{"formula": "rock-salt chromium(III) nitride", "sg": "Fm-3m, No. 225", "xc": "B3LYP", "average volume per atom [Å³/atom]": 9.2, "experiment": "volume 8.92 Å³/atom (diffraction)"}
{"formula": "CsBiGeS4", "sg": "P21/c, No. 14", "xc": "r²SCAN, corrected for spin-orbit coupling", "formation energy from the elements [eV atom⁻¹]": -0.73}